GaAl5P6 in P3m1 by HSE06 -> theoretical lowest direct band-gap energy E_dir 3.085 eV
columbite-type SnO2, ε_biax = +2.4% in the (001) plane by HSE12 -> theoretical lowest direct band-gap energy E_dir 3.339 eV [measured: SnO2 (Pbcn): band gap = 3.74 eV (film, optical transmission)]
YSc5WO12 in P1, no. 1, ε_biax = -1% in the (001) plane by HSE06 -> theoretical lowest direct band-gap energy E_dir 4.776 eV
AgIn4AlTe8 in P-42m, no. 111 by PBEsol -> theoretical lowest direct band-gap energy E_dir 0.417 eV